Calculated properties

crystal; symmetry; case; theory; result; lab value
Ti₂Co; I4/mmm; at 8 GPa; r2SCAN+SOC; "mean density of states in a window of roughly ±0.2 eV centred on EF 0.738 states/eV per atom; largest local spin magnetic moment μ_spin 1.116 μ_B; largest magnitude of the atomic orbital moment μL 0.034 μ_B"; -
Sc₆AlSnC₂; Fm-3m; -; TM; volume per atom 18.2 Å³ per atom; -
YSeF; P-6m2; -; LDA; volume per atom 17.2 Å³ per atom; YSeF (Pnma): volume = 21.28 Å³/atom (diffraction)
FeCu₄S₄; I-42m; at 4.5 GPa; HSE06; calculated band gap 0.00 eV; -